Simulation summary

[GGA-PBEsol] ordered Mg0.5Zn0.5Se (No. 160) (remark: without LO-TO splitting): highest zone-center phonon = 294 cm⁻¹
[MACE-MPA-0 (machine-learned potential)] Tl2Te5 (No. 87) (remark: without LO-TO splitting): highest zone-center phonon = 135 cm⁻¹
[PET-OMat-S (machine-learned potential)] CuGaSi (F-43m) (remark: without LO-TO splitting): highest zone-center phonon = 270 cm⁻¹
[PET-MAD-S 1.6 (machine-learned potential)] fluorite-type CoSi2 (Fm-3m), -1.6% biaxial strain in the (110) plane (remark: without LO-TO splitting): highest zone-center phonon = 341 cm⁻¹
[r²SCAN] AlSb (R-3m), at 2 GPa (remark: without LO-TO splitting): highest zone-center phonon = 190 cm⁻¹; vs observed: AlSb (F-43m) at ambient pressure: highest zone-centre phonon = 319 cm⁻¹ (infrared reststrahlen reflectivity)
[SevenNet-l3i5 (machine-learned potential)] Nb2Se5 (No. 139) (remark: without LO-TO splitting): highest zone-center phonon = 273 cm⁻¹
[rVV10] ZrHf2SSe5 (No. 156), +1% [0001] uniaxial strain, lateral dimensions fixed (remark: without LO-TO splitting): highest zone-center phonon = 286 cm⁻¹
[GGA-PBE] NbSiC2 (No. 156) (remark: without LO-TO splitting): highest zone-center phonon = 827 cm⁻¹
[MACE-MPA-0 (machine-learned potential)] anti-rutile dititanium nitride, ε_[100] = -3%, uniaxial (remark: without LO-TO splitting): highest zone-center phonon = 575 cm⁻¹
[PET-OMat-S (machine-learned potential)] ordered LaTa0.5Nb0.5N2 (No. 187) (remark: without LO-TO splitting): highest zone-center phonon = 657 cm⁻¹
[GGA-PBE] InBiO2 (No. 99) (remark: without LO-TO splitting): highest zone-center phonon = 427 cm⁻¹
[DFT-LDA] TiCu (P4/nmm), -1.5% biaxial strain in the (001) plane (remark: without LO-TO splitting): highest zone-center phonon = 318 cm⁻¹
[GGA-PBEsol] rutile tin(IV) oxide, +3.6% biaxial strain parallel to (001) (remark: without LO-TO splitting): highest zone-center phonon = 674 cm⁻¹; vs observed: unstrained SnO2 (rutile, P42/mnm): highest zone-centre phonon = 782 cm⁻¹ (single crystal, B2g)
[DFT-LDA] dicobalt phosphide (No. 225), +2.25% biaxial strain parallel to (001) (remark: without LO-TO splitting): highest zone-center phonon = 416 cm⁻¹
[GGA-PBEsol] rutile-type silicon(IV) oxide (remark: without LO-TO splitting): highest zone-center phonon = 926 cm⁻¹; vs observed: highest zone-centre phonon = 967 cm⁻¹ (rutile (stishovite), Raman scattering)
[MACE-MPA-0 (machine-learned potential)] ordered Cd1.5Zn1.5Ga (No. 38) (remark: without LO-TO splitting): highest zone-center phonon = 170 cm⁻¹
[r²SCAN] zinc-blende indium monoarsenide (No. 216), +1.5% biaxial strain parallel to (110) (remark: without LO-TO splitting): highest zone-center phonon = 205 cm⁻¹; vs observed: unstrained InAs (zinc blende, F-43m): highest zone-centre phonon = 218.7 cm⁻¹ (300 K, micro-Raman backscattering)
[MACE-MPA-0 (machine-learned potential)] ordered Cs0.5Li0.5TaO3 (No. 38) (remark: without LO-TO splitting): highest zone-center phonon = 836 cm⁻¹
[GGA-PBEsol] CaPb3 (No. 221) (remark: without LO-TO splitting): highest zone-center phonon = 154 cm⁻¹
[PET-OMat-S (machine-learned potential)] zinc-blende ZnO, +3% [111] uniaxial strain, lateral dimensions fixed (remark: without LO-TO splitting): highest zone-center phonon = 342 cm⁻¹; vs observed: unstrained ZnO (P63mc): highest zone-centre phonon = 551.7 cm⁻¹ (single crystal, 10 K, inelastic neutron scattering)
[PBE+D3(BJ)] LiSbNF (No. 160) (remark: without LO-TO splitting): highest zone-center phonon = 544 cm⁻¹
[GGA-PBEsol] Al2Co (No. 164) (remark: without LO-TO splitting): highest zone-center phonon = 391 cm⁻¹
[MACE-MPA-0 (machine-learned potential)] rock-salt hafnium(IV) carbide (No. 225) (remark: without LO-TO splitting): highest zone-center phonon = 387 cm⁻¹
[GGA-PBE] ordered Sn0.5Ge0.5 (No. 216) (remark: without LO-TO splitting): highest zone-center phonon = 220 cm⁻¹